r2SCAN gives Pb1 Se6 Sn5 (C2/m) (+1.2% shear strain between [001] and [010]) a theoretical band gap of 0.00 eV.
PBEsol predicts that TiGe (Pnma) (on the lattice of ZrGe) has a theoretical band gap of 0.00 eV.
HSE06 gives Fe5 S4 (I4/m) a theoretical band gap of 0.00 eV.
v2-sregTM predicts that Mn2 Ni1 Pt9 (P-3m1) (+2.4% biaxial strain in the (0001) plane) has a theoretical band gap of 0.00 eV.
GW (G0W0 from r2SCAN) gives As1 N1 O1 (Cc) (on the lattice of PNO) a theoretical band gap of 4.84 eV.
r2SCAN predicts that wolframite-type GaTaO4 (P2/c) (+2.4% biaxial strain in the (001) plane, other dimensions held) has a theoretical band gap of 3.96 eV. Experiment gives unstrained GaTaO4 (P2/c) a band gap of 4.61 eV (powder, diffuse reflectance).
HSE06 gives MgCu2GeTe4 (I-42m) a theoretical band gap of 0.99 eV.
r2SCAN gives Au2 Cu2 In2 Pd1 Pt1 (C222) a theoretical band gap of 0.00 eV.
PBEsol predicts that Se1 Sn3 Te2 (P-3m1) (on the lattice of Pb3SeTe2) has a theoretical band gap of 0.00 eV.
SCAN+rVV10 gives 8H-SiC (P63mc) a theoretical band gap of 2.10 eV. As measured, it has a band gap of 2.8 eV (8-layer polytype, optical).
MS-B86bl predicts that As1 Pb1 Sr1 (Cmcm) has a theoretical band gap of 0.00 eV.
DD-RSH-CAM predicts that ordered LaI2.5Br0.5 (Amm2) has a theoretical band gap of 3.33 eV.